Computed values

As measured, GeO2 (P42/mnm) has a volume of 9.23 Å³/atom (diffraction).
Task: estimate the MACE-MPA-0 (machine-learned potential) result for β-cristobalite-type GeO2 (I-42d, #122).
Answer: volume 17.1 Å³/atom